DFT results

Ca1 O3 Te1 (space group R3̄) was studied in r²SCAN, where its κ_lat along the a axis at 300 K from the phonon Boltzmann equation in r2SCAN equals 1.72 W m⁻¹ K⁻¹, its b-axis κl at T = 300 K obtained by solving the BTE with the r²SCAN functional equals 1.72 W m⁻¹ K⁻¹, its lattice thermal conductivity κL in the c direction at 300 K from the phonon BTE with the r2SCAN functional equals 2.01 W m⁻¹ K⁻¹, its Λ50 at 300 K (phonon BTE, r2SCAN) equals 26.3 nm, its direction-averaged phonon thermal conductivity of the isotopically pure crystal at 300 K from the Boltzmann transport equation with r2SCAN equals 1.82 W m⁻¹ K⁻¹ and its relative weight of four-phonon processes in the scattering of heat-conducting phonons at 300 K (r2SCAN Boltzmann transport) equals 14.6 %.
S2 Si1 (space group P2₁/c) was studied in r2SCAN+D4, where its κ_lat along the a axis at 300 K from the phonon Boltzmann equation in r2SCAN equals 1.33 W m⁻¹ K⁻¹, its b-axis κl at T = 300 K obtained by solving the BTE with the r²SCAN functional equals 4.55 W m⁻¹ K⁻¹, its lattice thermal conductivity κL in the c direction at 300 K from the phonon BTE with the r2SCAN functional equals 7.96 W m⁻¹ K⁻¹, its relative weight of four-phonon processes in the scattering of heat-conducting phonons at 300 K (r2SCAN Boltzmann transport) equals 12.7 %, its Λ50 at 300 K (phonon BTE, r2SCAN) equals 19.2 nm and its direction-averaged phonon thermal conductivity of the isotopically pure crystal at 300 K from the Boltzmann transport equation with r2SCAN equals 4.60 W m⁻¹ K⁻¹.
Within r2SCAN+rVV10, Cd3 Hg1 Te4 (space group P4̄3m) is found to have a κ_lat along the a axis at 300 K from the phonon Boltzmann equation in r2SCAN of 1.31 W m⁻¹ K⁻¹, a b-axis κl at T = 300 K obtained by solving the BTE with the r²SCAN functional of 1.31 W m⁻¹ K⁻¹, a lattice thermal conductivity κL in the c direction at 300 K from the phonon BTE with the r2SCAN functional of 1.31 W m⁻¹ K⁻¹, a Λ50 at 300 K (phonon BTE, r2SCAN) of 14.9 nm, a direction-averaged phonon thermal conductivity of the isotopically pure crystal at 300 K from the Boltzmann transport equation with r2SCAN of 1.31 W m⁻¹ K⁻¹ and a relative weight of four-phonon processes in the scattering of heat-conducting phonons at 300 K (r2SCAN Boltzmann transport) of 36.1 %.
Within r2SCAN+rVV10, K2 Mn1 S2 (space group Ibam) (remark: without scattering by spins) is found to have a κ_lat along the a axis at 300 K from the phonon Boltzmann equation in r2SCAN of 1.82 W m⁻¹ K⁻¹, a b-axis κl at T = 300 K obtained by solving the BTE with the r²SCAN functional of 1.17 W m⁻¹ K⁻¹, a lattice thermal conductivity κL in the c direction at 300 K from the phonon BTE with the r2SCAN functional of 2.86 W m⁻¹ K⁻¹, a direction-averaged phonon thermal conductivity of the isotopically pure crystal at 300 K from the Boltzmann transport equation with r2SCAN of 1.96 W m⁻¹ K⁻¹ and a largest principal value of the r2SCAN BTE lattice thermal conductivity tensor at 300 K of 2.86 W m⁻¹ K⁻¹.
Mg1 Se4 Zn3 (space group P4̄3m) was studied in r2SCAN+rVV10, where its κ_lat along the a axis at 300 K from the phonon Boltzmann equation in r2SCAN equals 13.13 W m⁻¹ K⁻¹, its b-axis κl at T = 300 K obtained by solving the BTE with the r²SCAN functional equals 13.13 W m⁻¹ K⁻¹, its lattice thermal conductivity κL in the c direction at 300 K from the phonon BTE with the r2SCAN functional equals 13.13 W m⁻¹ K⁻¹, its Λ50 at 300 K (phonon BTE, r2SCAN) equals 116.6 nm, its direction-averaged phonon thermal conductivity of the isotopically pure crystal at 300 K from the Boltzmann transport equation with r2SCAN equals 13.79 W m⁻¹ K⁻¹ and its relative weight of four-phonon processes in the scattering of heat-conducting phonons at 300 K (r2SCAN Boltzmann transport) equals 16.0 %.
Within r2SCAN+rVV10, ferrielectric CuInP₂S₆ is found to have a κ_lat along the a axis at 300 K from the phonon Boltzmann equation in r2SCAN of 3.80 W m⁻¹ K⁻¹, a b-axis κl at T = 300 K obtained by solving the BTE with the r²SCAN functional of 3.75 W m⁻¹ K⁻¹, a lattice thermal conductivity κL in the c direction at 300 K from the phonon BTE with the r2SCAN functional of 0.63 W m⁻¹ K⁻¹, a Λ50 at 300 K (phonon BTE, r2SCAN) of 59.0 nm, a direction-averaged phonon thermal conductivity of the isotopically pure crystal at 300 K from the Boltzmann transport equation with r2SCAN of 2.71 W m⁻¹ K⁻¹ and a relative weight of four-phonon processes in the scattering of heat-conducting phonons at 300 K (r2SCAN Boltzmann transport) of 14.6 %.
kesterite Ag2ZnGeS4 (space group I-4) was studied in r²SCAN, where its κ_lat along the a axis at 300 K from the phonon Boltzmann equation in r2SCAN equals 0.77 W m⁻¹ K⁻¹, its b-axis κl at T = 300 K obtained by solving the BTE with the r²SCAN functional equals 0.77 W m⁻¹ K⁻¹, its lattice thermal conductivity κL in the c direction at 300 K from the phonon BTE with the r2SCAN functional equals 0.63 W m⁻¹ K⁻¹, its Λ50 at 300 K (phonon BTE, r2SCAN) equals 7.0 nm, its direction-averaged phonon thermal conductivity of the isotopically pure crystal at 300 K from the Boltzmann transport equation with r2SCAN equals 0.73 W m⁻¹ K⁻¹ and its relative weight of four-phonon processes in the scattering of heat-conducting phonons at 300 K (r2SCAN Boltzmann transport) equals 33.3 %.
Within r²SCAN, La3 O12 Sc5 (space group Ia3̄d) is found to have a κ_lat along the a axis at 300 K from the phonon Boltzmann equation in r2SCAN of 3.78 W m⁻¹ K⁻¹, a b-axis κl at T = 300 K obtained by solving the BTE with the r²SCAN functional of 3.78 W m⁻¹ K⁻¹, a lattice thermal conductivity κL in the c direction at 300 K from the phonon BTE with the r2SCAN functional of 3.78 W m⁻¹ K⁻¹, a Λ50 at 300 K (phonon BTE, r2SCAN) of 79.7 nm, a direction-averaged phonon thermal conductivity of the isotopically pure crystal at 300 K from the Boltzmann transport equation with r2SCAN of 3.80 W m⁻¹ K⁻¹ and a relative weight of four-phonon processes in the scattering of heat-conducting phonons at 300 K (r2SCAN Boltzmann transport) of 4.0 %.
Within r²SCAN, 9R-BaGeO₃ is found to have a κ_lat along the a axis at 300 K from the phonon Boltzmann equation in r2SCAN of 5.06 W m⁻¹ K⁻¹, a b-axis κl at T = 300 K obtained by solving the BTE with the r²SCAN functional of 5.06 W m⁻¹ K⁻¹, a lattice thermal conductivity κL in the c direction at 300 K from the phonon BTE with the r2SCAN functional of 5.20 W m⁻¹ K⁻¹, a Λ50 at 300 K (phonon BTE, r2SCAN) of 31.2 nm, a direction-averaged phonon thermal conductivity of the isotopically pure crystal at 300 K from the Boltzmann transport equation with r2SCAN of 5.15 W m⁻¹ K⁻¹ and a relative weight of four-phonon processes in the scattering of heat-conducting phonons at 300 K (r2SCAN Boltzmann transport) of 6.1 %.
Within r²SCAN, HgZnS2 (space group P3m1) is found to have a κ_lat along the a axis at 300 K from the phonon Boltzmann equation in r2SCAN of 2.30 W m⁻¹ K⁻¹, a b-axis κl at T = 300 K obtained by solving the BTE with the r²SCAN functional of 2.30 W m⁻¹ K⁻¹, a lattice thermal conductivity κL in the c direction at 300 K from the phonon BTE with the r2SCAN functional of 1.44 W m⁻¹ K⁻¹, a Λ50 at 300 K (phonon BTE, r2SCAN) of 11.5 nm, a direction-averaged phonon thermal conductivity of the isotopically pure crystal at 300 K from the Boltzmann transport equation with r2SCAN of 2.05 W m⁻¹ K⁻¹ and a relative weight of four-phonon processes in the scattering of heat-conducting phonons at 300 K (r2SCAN Boltzmann transport) of 30.0 %.
Within r²SCAN, Te2 Tl1 Tm1 (space group R3̄m) is found to have a κ_lat along the a axis at 300 K from the phonon Boltzmann equation in r2SCAN of 1.05 W m⁻¹ K⁻¹, a b-axis κl at T = 300 K obtained by solving the BTE with the r²SCAN functional of 1.05 W m⁻¹ K⁻¹, a lattice thermal conductivity κL in the c direction at 300 K from the phonon BTE with the r2SCAN functional of 0.79 W m⁻¹ K⁻¹, a Λ50 at 300 K (phonon BTE, r2SCAN) of 10.7 nm, a direction-averaged phonon thermal conductivity of the isotopically pure crystal at 300 K from the Boltzmann transport equation with r2SCAN of 0.97 W m⁻¹ K⁻¹ and a relative weight of four-phonon processes in the scattering of heat-conducting phonons at 300 K (r2SCAN Boltzmann transport) of 21.7 %.
In1 La3 Se6 (space group Cmc2₁) was studied in r2SCAN+rVV10, where its κ_lat along the a axis at 300 K from the phonon Boltzmann equation in r2SCAN equals 2.24 W m⁻¹ K⁻¹, its b-axis κl at T = 300 K obtained by solving the BTE with the r²SCAN functional equals 1.85 W m⁻¹ K⁻¹, its lattice thermal conductivity κL in the c direction at 300 K from the phonon BTE with the r2SCAN functional equals 2.34 W m⁻¹ K⁻¹, its Λ50 at 300 K (phonon BTE, r2SCAN) equals 60.6 nm, its direction-averaged phonon thermal conductivity of the isotopically pure crystal at 300 K from the Boltzmann transport equation with r2SCAN equals 2.16 W m⁻¹ K⁻¹ and its relative weight of four-phonon processes in the scattering of heat-conducting phonons at 300 K (r2SCAN Boltzmann transport) equals 5.1 %.
I1 Nd1 Pd1 (space group P3̄m1) was studied in r2SCAN+rVV10, where its κ_lat along the a axis at 300 K from the phonon Boltzmann equation in r2SCAN equals 1.68 W m⁻¹ K⁻¹, its b-axis κl at T = 300 K obtained by solving the BTE with the r²SCAN functional equals 1.68 W m⁻¹ K⁻¹, its lattice thermal conductivity κL in the c direction at 300 K from the phonon BTE with the r2SCAN functional equals 0.54 W m⁻¹ K⁻¹, its Λ50 at 300 K (phonon BTE, r2SCAN) equals 12.7 nm, its direction-averaged phonon thermal conductivity of the isotopically pure crystal at 300 K from the Boltzmann transport equation with r2SCAN equals 1.30 W m⁻¹ K⁻¹ and its relative weight of four-phonon processes in the scattering of heat-conducting phonons at 300 K (r2SCAN Boltzmann transport) equals 10.0 %.
Cd1 Mg2 Te3 (space group Cc) was studied in r²SCAN, where its κ_lat along the a axis at 300 K from the phonon Boltzmann equation in r2SCAN equals 5.13 W m⁻¹ K⁻¹, its b-axis κl at T = 300 K obtained by solving the BTE with the r²SCAN functional equals 4.70 W m⁻¹ K⁻¹, its lattice thermal conductivity κL in the c direction at 300 K from the phonon BTE with the r2SCAN functional equals 5.28 W m⁻¹ K⁻¹, its Λ50 at 300 K (phonon BTE, r2SCAN) equals 169.3 nm, its direction-averaged phonon thermal conductivity of the isotopically pure crystal at 300 K from the Boltzmann transport equation with r2SCAN equals 5.05 W m⁻¹ K⁻¹ and its relative weight of four-phonon processes in the scattering of heat-conducting phonons at 300 K (r2SCAN Boltzmann transport) equals 17.5 %.
Within r²SCAN, Ba2 Ca1 O6 W1 (space group I4/m) is found to have a κ_lat along the a axis at 300 K from the phonon Boltzmann equation in r2SCAN of 1.45 W m⁻¹ K⁻¹, a b-axis κl at T = 300 K obtained by solving the BTE with the r²SCAN functional of 1.45 W m⁻¹ K⁻¹, a lattice thermal conductivity κL in the c direction at 300 K from the phonon BTE with the r2SCAN functional of 1.48 W m⁻¹ K⁻¹, a Λ50 at 300 K (phonon BTE, r2SCAN) of 1.7 nm, a direction-averaged phonon thermal conductivity of the isotopically pure crystal at 300 K from the Boltzmann transport equation with r2SCAN of 1.47 W m⁻¹ K⁻¹ and a relative weight of four-phonon processes in the scattering of heat-conducting phonons at 300 K (r2SCAN Boltzmann transport) of 29.2 %.
Within r²SCAN, Ca2 Hf7 O16 (space group R3̄) is found to have a κ_lat along the a axis at 300 K from the phonon Boltzmann equation in r2SCAN of 4.72 W m⁻¹ K⁻¹, a b-axis κl at T = 300 K obtained by solving the BTE with the r²SCAN functional of 4.72 W m⁻¹ K⁻¹, a lattice thermal conductivity κL in the c direction at 300 K from the phonon BTE with the r2SCAN functional of 4.75 W m⁻¹ K⁻¹, a Λ50 at 300 K (phonon BTE, r2SCAN) of 40.6 nm, a direction-averaged phonon thermal conductivity of the isotopically pure crystal at 300 K from the Boltzmann transport equation with r2SCAN of 4.74 W m⁻¹ K⁻¹ and a relative weight of four-phonon processes in the scattering of heat-conducting phonons at 300 K (r2SCAN Boltzmann transport) of 4.7 %.
Ag1 Pd2 Se3 (space group P3̄m1) was studied in r²SCAN (remark: without scattering by electrons), where its κ_lat along the a axis at 300 K from the phonon Boltzmann equation in r2SCAN equals 1.42 W m⁻¹ K⁻¹, its b-axis κl at T = 300 K obtained by solving the BTE with the r²SCAN functional equals 1.42 W m⁻¹ K⁻¹, its lattice thermal conductivity κL in the c direction at 300 K from the phonon BTE with the r2SCAN functional equals 0.66 W m⁻¹ K⁻¹, its direction-averaged phonon thermal conductivity of the isotopically pure crystal at 300 K from the Boltzmann transport equation with r2SCAN equals 1.19 W m⁻¹ K⁻¹ and its largest principal value of the r2SCAN BTE lattice thermal conductivity tensor at 300 K equals 1.42 W m⁻¹ K⁻¹.
Within r²SCAN, Al1 Ga3 N4 (space group Pm) is found to have a κ_lat along the a axis at 300 K from the phonon Boltzmann equation in r2SCAN of 126.38 W m⁻¹ K⁻¹, a b-axis κl at T = 300 K obtained by solving the BTE with the r²SCAN functional of 164.62 W m⁻¹ K⁻¹, a lattice thermal conductivity κL in the c direction at 300 K from the phonon BTE with the r2SCAN functional of 132.12 W m⁻¹ K⁻¹, a Λ50 at 300 K (phonon BTE, r2SCAN) of 607.7 nm, a direction-averaged phonon thermal conductivity of the isotopically pure crystal at 300 K from the Boltzmann transport equation with r2SCAN of 152.03 W m⁻¹ K⁻¹ and a relative weight of four-phonon processes in the scattering of heat-conducting phonons at 300 K (r2SCAN Boltzmann transport) of 3.0 %.
Within r²SCAN, Y4O4S3 (space group Amm2) is found to have a κ_lat along the a axis at 300 K from the phonon Boltzmann equation in r2SCAN of 7.58 W m⁻¹ K⁻¹, a b-axis κl at T = 300 K obtained by solving the BTE with the r²SCAN functional of 9.61 W m⁻¹ K⁻¹, a lattice thermal conductivity κL in the c direction at 300 K from the phonon BTE with the r2SCAN functional of 3.82 W m⁻¹ K⁻¹, a Λ50 at 300 K (phonon BTE, r2SCAN) of 22.0 nm, a direction-averaged phonon thermal conductivity of the isotopically pure crystal at 300 K from the Boltzmann transport equation with r2SCAN of 7.03 W m⁻¹ K⁻¹ and a relative weight of four-phonon processes in the scattering of heat-conducting phonons at 300 K (r2SCAN Boltzmann transport) of 5.2 %.
Within r²SCAN, ilmenite-type ZnSnO₃ is found to have a κ_lat along the a axis at 300 K from the phonon Boltzmann equation in r2SCAN of 7.61 W m⁻¹ K⁻¹, a b-axis κl at T = 300 K obtained by solving the BTE with the r²SCAN functional of 7.61 W m⁻¹ K⁻¹, a lattice thermal conductivity κL in the c direction at 300 K from the phonon BTE with the r2SCAN functional of 5.88 W m⁻¹ K⁻¹, a Λ50 at 300 K (phonon BTE, r2SCAN) of 46.1 nm, a direction-averaged phonon thermal conductivity of the isotopically pure crystal at 300 K from the Boltzmann transport equation with r2SCAN of 7.12 W m⁻¹ K⁻¹ and a relative weight of four-phonon processes in the scattering of heat-conducting phonons at 300 K (r2SCAN Boltzmann transport) of 12.3 %.
B2 Fe1 (space group Pnma) was studied in r²SCAN, where its κ_lat along the a axis at 300 K from the phonon Boltzmann equation in r2SCAN equals 50.64 W m⁻¹ K⁻¹, its b-axis κl at T = 300 K obtained by solving the BTE with the r²SCAN functional equals 57.04 W m⁻¹ K⁻¹, its lattice thermal conductivity κL in the c direction at 300 K from the phonon BTE with the r2SCAN functional equals 51.64 W m⁻¹ K⁻¹, its Λ50 at 300 K (phonon BTE, r2SCAN) equals 79.8 nm, its direction-averaged phonon thermal conductivity of the isotopically pure crystal at 300 K from the Boltzmann transport equation with r2SCAN equals 55.89 W m⁻¹ K⁻¹ and its relative weight of four-phonon processes in the scattering of heat-conducting phonons at 300 K (r2SCAN Boltzmann transport) equals 2.2 %.
Within r2SCAN+rVV10, Ca2MnS3 (space group Pnma) (remark: without scattering by spins) is found to have a κ_lat along the a axis at 300 K from the phonon Boltzmann equation in r2SCAN of 2.07 W m⁻¹ K⁻¹, a b-axis κl at T = 300 K obtained by solving the BTE with the r²SCAN functional of 3.17 W m⁻¹ K⁻¹, a lattice thermal conductivity κL in the c direction at 300 K from the phonon BTE with the r2SCAN functional of 1.47 W m⁻¹ K⁻¹, a direction-averaged phonon thermal conductivity of the isotopically pure crystal at 300 K from the Boltzmann transport equation with r2SCAN of 2.25 W m⁻¹ K⁻¹ and a largest principal value of the r2SCAN BTE lattice thermal conductivity tensor at 300 K of 3.17 W m⁻¹ K⁻¹.
In experiments on MgSnO3 (phase not stated), the thermal conductivity is 0.0808 W/(cm K), or 8.08 W/(m K) (321.7 K, bulk density 5.18 g/cm3, water absorption 0.26%). LiNbO3-type MgSnO₃ was studied in r²SCAN, where its κ_lat along the a axis at 300 K from the phonon Boltzmann equation in r2SCAN equals 16.54 W m⁻¹ K⁻¹, its b-axis κl at T = 300 K obtained by solving the BTE with the r²SCAN functional equals 16.54 W m⁻¹ K⁻¹, its lattice thermal conductivity κL in the c direction at 300 K from the phonon BTE with the r2SCAN functional equals 20.50 W m⁻¹ K⁻¹, its Λ50 at 300 K (phonon BTE, r2SCAN) equals 90.5 nm, its direction-averaged phonon thermal conductivity of the isotopically pure crystal at 300 K from the Boltzmann transport equation with r2SCAN equals 18.35 W m⁻¹ K⁻¹ and its relative weight of four-phonon processes in the scattering of heat-conducting phonons at 300 K (r2SCAN Boltzmann transport) equals 3.0 %.
Within r²SCAN, N2 Sr1 Zn2 (space group P3̄m1) is found to have a κ_lat along the a axis at 300 K from the phonon Boltzmann equation in r2SCAN of 8.40 W m⁻¹ K⁻¹, a b-axis κl at T = 300 K obtained by solving the BTE with the r²SCAN functional of 8.40 W m⁻¹ K⁻¹, a lattice thermal conductivity κL in the c direction at 300 K from the phonon BTE with the r2SCAN functional of 8.94 W m⁻¹ K⁻¹, a Λ50 at 300 K (phonon BTE, r2SCAN) of 30.7 nm, a direction-averaged phonon thermal conductivity of the isotopically pure crystal at 300 K from the Boltzmann transport equation with r2SCAN of 8.79 W m⁻¹ K⁻¹ and a relative weight of four-phonon processes in the scattering of heat-conducting phonons at 300 K (r2SCAN Boltzmann transport) of 7.5 %.
Experimentally, ZnSnP2 (I-42d) has a thermal conductivity of 4.2 W/(m K) (polycrystal, 300 K, flash thermal diffusivity). Within r2SCAN+rVV10, chalcopyrite ZnSnP2 (space group I-42d) is found to have a κ_lat along the a axis at 300 K from the phonon Boltzmann equation in r2SCAN of 39.94 W m⁻¹ K⁻¹, a b-axis κl at T = 300 K obtained by solving the BTE with the r²SCAN functional of 39.94 W m⁻¹ K⁻¹, a lattice thermal conductivity κL in the c direction at 300 K from the phonon BTE with the r2SCAN functional of 41.02 W m⁻¹ K⁻¹, a Λ50 at 300 K (phonon BTE, r2SCAN) of 436.0 nm, a direction-averaged phonon thermal conductivity of the isotopically pure crystal at 300 K from the Boltzmann transport equation with r2SCAN of 46.40 W m⁻¹ K⁻¹ and a relative weight of four-phonon processes in the scattering of heat-conducting phonons at 300 K (r2SCAN Boltzmann transport) of 15.7 %.
Al1 Cu1 S4 Zn2 (space group I4̄2m) was studied in r²SCAN, where its κ_lat along the a axis at 300 K from the phonon Boltzmann equation in r2SCAN equals 12.30 W m⁻¹ K⁻¹, its b-axis κl at T = 300 K obtained by solving the BTE with the r²SCAN functional equals 12.30 W m⁻¹ K⁻¹, its lattice thermal conductivity κL in the c direction at 300 K from the phonon BTE with the r2SCAN functional equals 12.49 W m⁻¹ K⁻¹, its Λ50 at 300 K (phonon BTE, r2SCAN) equals 279.2 nm, its direction-averaged phonon thermal conductivity of the isotopically pure crystal at 300 K from the Boltzmann transport equation with r2SCAN equals 12.51 W m⁻¹ K⁻¹ and its relative weight of four-phonon processes in the scattering of heat-conducting phonons at 300 K (r2SCAN Boltzmann transport) equals 13.1 %.
Within r2SCAN+rVV10, Al1 Sb1 Se1 Zn1 (space group R3m) is found to have a κ_lat along the a axis at 300 K from the phonon Boltzmann equation in r2SCAN of 9.03 W m⁻¹ K⁻¹, a b-axis κl at T = 300 K obtained by solving the BTE with the r²SCAN functional of 9.03 W m⁻¹ K⁻¹, a lattice thermal conductivity κL in the c direction at 300 K from the phonon BTE with the r2SCAN functional of 9.97 W m⁻¹ K⁻¹, a Λ50 at 300 K (phonon BTE, r2SCAN) of 74.9 nm, a direction-averaged phonon thermal conductivity of the isotopically pure crystal at 300 K from the Boltzmann transport equation with r2SCAN of 9.53 W m⁻¹ K⁻¹ and a relative weight of four-phonon processes in the scattering of heat-conducting phonons at 300 K (r2SCAN Boltzmann transport) of 13.5 %.
As1 Cd1 P1 Si1 (space group I2₁2₁2₁) was studied in r²SCAN, where its κ_lat along the a axis at 300 K from the phonon Boltzmann equation in r2SCAN equals 9.20 W m⁻¹ K⁻¹, its b-axis κl at T = 300 K obtained by solving the BTE with the r²SCAN functional equals 8.82 W m⁻¹ K⁻¹, its lattice thermal conductivity κL in the c direction at 300 K from the phonon BTE with the r2SCAN functional equals 8.38 W m⁻¹ K⁻¹, its Λ50 at 300 K (phonon BTE, r2SCAN) equals 307.9 nm, its direction-averaged phonon thermal conductivity of the isotopically pure crystal at 300 K from the Boltzmann transport equation with r2SCAN equals 8.94 W m⁻¹ K⁻¹ and its relative weight of four-phonon processes in the scattering of heat-conducting phonons at 300 K (r2SCAN Boltzmann transport) equals 10.9 %.
Cd1 Mg2 O3 (space group P3̄m1) was studied in r²SCAN, where its κ_lat along the a axis at 300 K from the phonon Boltzmann equation in r2SCAN equals 11.66 W m⁻¹ K⁻¹, its b-axis κl at T = 300 K obtained by solving the BTE with the r²SCAN functional equals 11.66 W m⁻¹ K⁻¹, its lattice thermal conductivity κL in the c direction at 300 K from the phonon BTE with the r2SCAN functional equals 7.99 W m⁻¹ K⁻¹, its Λ50 at 300 K (phonon BTE, r2SCAN) equals 14.9 nm, its direction-averaged phonon thermal conductivity of the isotopically pure crystal at 300 K from the Boltzmann transport equation with r2SCAN equals 10.79 W m⁻¹ K⁻¹ and its relative weight of four-phonon processes in the scattering of heat-conducting phonons at 300 K (r2SCAN Boltzmann transport) equals 7.1 %.
Within r2SCAN+rVV10, wurtzite MgTe is found to have a κ_lat along the a axis at 300 K from the phonon Boltzmann equation in r2SCAN of 12.58 W m⁻¹ K⁻¹, a b-axis κl at T = 300 K obtained by solving the BTE with the r²SCAN functional of 12.58 W m⁻¹ K⁻¹, a lattice thermal conductivity κL in the c direction at 300 K from the phonon BTE with the r2SCAN functional of 15.16 W m⁻¹ K⁻¹, a Λ50 at 300 K (phonon BTE, r2SCAN) of 102.8 nm, a direction-averaged phonon thermal conductivity of the isotopically pure crystal at 300 K from the Boltzmann transport equation with r2SCAN of 14.01 W m⁻¹ K⁻¹ and a relative weight of four-phonon processes in the scattering of heat-conducting phonons at 300 K (r2SCAN Boltzmann transport) of 20.8 %.
Within r²SCAN, Ca3 O6 Te1 (space group R3̄) is found to have a κ_lat along the a axis at 300 K from the phonon Boltzmann equation in r2SCAN of 9.16 W m⁻¹ K⁻¹, a b-axis κl at T = 300 K obtained by solving the BTE with the r²SCAN functional of 9.16 W m⁻¹ K⁻¹, a lattice thermal conductivity κL in the c direction at 300 K from the phonon BTE with the r2SCAN functional of 8.47 W m⁻¹ K⁻¹, a Λ50 at 300 K (phonon BTE, r2SCAN) of 61.3 nm, a direction-averaged phonon thermal conductivity of the isotopically pure crystal at 300 K from the Boltzmann transport equation with r2SCAN of 9.01 W m⁻¹ K⁻¹ and a relative weight of four-phonon processes in the scattering of heat-conducting phonons at 300 K (r2SCAN Boltzmann transport) of 2.8 %.
Within r2SCAN+rVV10, Ag1 Al1 Se4 Si1 (space group I4̄) is found to have a κ_lat along the a axis at 300 K from the phonon Boltzmann equation in r2SCAN of 1.92 W m⁻¹ K⁻¹, a b-axis κl at T = 300 K obtained by solving the BTE with the r²SCAN functional of 1.92 W m⁻¹ K⁻¹, a lattice thermal conductivity κL in the c direction at 300 K from the phonon BTE with the r2SCAN functional of 1.89 W m⁻¹ K⁻¹, a Λ50 at 300 K (phonon BTE, r2SCAN) of 70.9 nm, a direction-averaged phonon thermal conductivity of the isotopically pure crystal at 300 K from the Boltzmann transport equation with r2SCAN of 1.93 W m⁻¹ K⁻¹ and a relative weight of four-phonon processes in the scattering of heat-conducting phonons at 300 K (r2SCAN Boltzmann transport) of 14.7 %.